First-principles data

[GGA-PBE] alpha-Ta5Si3 (space group I4/mcm), +1% biaxial strain in the (110) plane, other dimensions held: theoretical band gap = 0.00 eV; vs measured: unstrained Ta5Si3 (I4/mcm): band gap 0 eV (metallic, no gap)
[GW (G₀W₀@PBE)] AlN (space group Fm-3m): theoretical band gap = 6.03 eV; vs measured: AlN (P63mc): band gap 6.3 eV (direct)
[DFT-LDA] NbSiC2 (space group Cm): theoretical band gap = 0.00 eV
[HSE06@PBE] Al4SeS3 (space group P3m1): theoretical band gap = 2.01 eV
[LAK] K2SnGeO4 (space group C2): theoretical band gap = 2.97 eV
[r2SCANh] YTaBr7Cl (space group P1): theoretical band gap = 2.32 eV
[GGA-PBEsol] ScYGa2N4 (space group Pm), on the lattice of ScInGa2N4: theoretical band gap = 1.92 eV
[HSE06 hybrid DFT] WVS2Te2 (space group P3m1): theoretical band gap = 0.00 eV
[GGA-PBE] GaAlAs2 (space group Pmc21): theoretical band gap = 0.85 eV
[HSE06 hybrid DFT] WS2, ultrathin sheet, -0.75% equibiaxial in-plane strain: theoretical band gap = 2.40 eV
[GLLB-SC] Mo4Te7S (space group Cm), +3% (001) biaxial strain, out-of-plane dimension fixed: theoretical band gap = 0.85 eV
[GGA-PBEsol] Hf5Al2C3 (space group R-3m), -3.6% (0001) biaxial strain, out-of-plane dimension fixed: theoretical band gap = 0.00 eV
[PBE0] InGaAs2 (space group P3m1), (0001) biaxial strain, ε = +1.6%: theoretical band gap = 0.41 eV; vs measured: unstrained Ga0.5In0.5As (alloy, F-43m): band gap 0.81 eV
[GGA-PBEsol] Si3As3N (space group P63/m), +3% (0001) biaxial strain, out-of-plane dimension fixed (remark: doubtful: the gap is so narrow that the bands may be crossed or inverted): theoretical band gap = 0.11 eV
[GGA-PBE] Cd2V2O7 (space group Fd-3m): theoretical band gap = 1.46 eV
[GLLB-SC] SnSi3 (space group Pmn21), +3.6% shear strain between [010] and [100]: theoretical band gap = 0.44 eV
[GGA-PBEsol] SnGe (space group C2/m), +2.25% biaxial strain in the (001) plane: theoretical band gap = 0.00 eV
[r2SCAN0] SnCd2F6 (space group I4/mmm): theoretical band gap = 3.88 eV
[rVV10] α-cristobalite SiO2 (space group P41212): theoretical band gap = 5.27 eV; vs measured: SiO2 (amorphous, fused silica): band gap 9.0 eV (298 K)
[DFT-LDA] ZnMn2Se4 (space group Fd-3m): theoretical band gap = 0.00 eV
[RPBE] Nb2W3C2N3 (space group P-6m2), (0001) biaxial strain, ε = +1%: theoretical band gap = 0.00 eV
[revPBE] Ba2AgAuSb2 (space group P-6m2): theoretical band gap = 0.00 eV
[TPSS] Ca3Cu2O4Cl2 (space group I4/mmm), -0.5% biaxial strain in the (001) plane: theoretical band gap = 0.00 eV; vs measured: unstrained Ca3Cu2O4Cl2 (I4/mmm): band gap 1.4 eV (single crystal, 77 K, scanning tunnelling spectroscopy)
[GGA-PBEsol] ScInN2 (space group P4/mmm), -1% strain applied along the [110] axis: theoretical band gap = 0.60 eV